First-principles data

[DFT (PBE)] B1 PbTe, (110) facet, 9.1-Å-thick slab: electron affinity = 3.85 eV [expt.: PbTe (cubic, Fm-3m): electron affinity 4.6 eV (298 K)]
[LDA (VWN)] GaAl5N6 (space group R3), point defect C_N (site 4 of 4), dopant: C, 16.7% (remark: doubtful: the moment doesn't fit the electron count, so bands are partly filled on this k-mesh): net spin moment of the cell = 0.823 μB, largest spin moment on one atom = 0.290 μB
[HSE06@PBE] GaAl4P5 (space group I-4): theoretical smallest direct gap = 2.787 eV
[DFT (PBE)] C15 ZrFe2 (space group Fd-3m), point defect Ta_Zr, dopant: Ta, 25%: density of states within about 0.4 eV of the Fermi level = 0.912 states/eV per atom, spin polarisation near the Fermi level = -15.12 %, net spin moment of the cell = 12.14 μB, largest spin moment on one atom = 1.849 μB
[r2SCAN meta-GGA] corundum-type Ti2O3: density of states within about 0.4 eV of the Fermi level = 0.440 states/eV per atom
[DFT (PBE)] Ru3Cu (space group P-6m2), point defect Ag_Cu, dopant: Ag, 11.1%: lattice constant a = 2.707 Å, lattice constant c = 8.621 Å, mean distance from the doped site to its 12 nearest neighbours = 2.746 Å, change in volume per atom = 1.009 %
[DFT (PBEsol)] monoclinic Ga2S3 (space group Cc): lattice constant a = 11.15 Å, lattice constant b = 6.415 Å, lattice constant c = 7.035 Å, density = 3.629 g/cm³, mean distance to the nearest neighbour = 2.268 Å, β of the conventional cell = 121.0 ° [expt.: a = 11.121, b = 6.409, c = 7.012 Å (powder, synchrotron X-ray diffraction, on the paper's own axes), density 3.65 g/cm³ (298 K)]
[DFT (PBE)] Si2P2O (space group Cmc2_1), (010) facet, 6.4-Å-thick slab: mean distance to the nearest neighbour = 1.901 Å, distance between the film's outermost nuclei = 2.899 Å, shortest distance between two atoms = 1.670 Å